DFT results

PET-OMAD-S (machine-learned potential) predicts that Ag7Ga (Pmmm) has a lowest q = 0 optical phonon frequency ν_opt (minus sign if imaginary) of 57.62 cm^-1.

PBEsol+D3(BJ) gives AsHgSb (P3m1) (remark: doubtful: it includes the strain energy of another functional's geometry) an energy per atom referenced to the R3m structure of -73.17 meV per atom.

Experiment gives CsBr3 (Pnma) a formation enthalpy of -432.6 kJ/mol (298.15 K, National Bureau of Standards evaluation of measurements). LDA predicts that CsBr3 (R-3m) (remark: doubtful: it includes the strain energy of another functional's geometry) has a ΔH_f of -1.19 eV atom⁻¹.

r2SCAN+D3(BJ) predicts that Se3Sn4Ta4Te (I4mm) has an average volume per atom of 23.1 Å3/atom.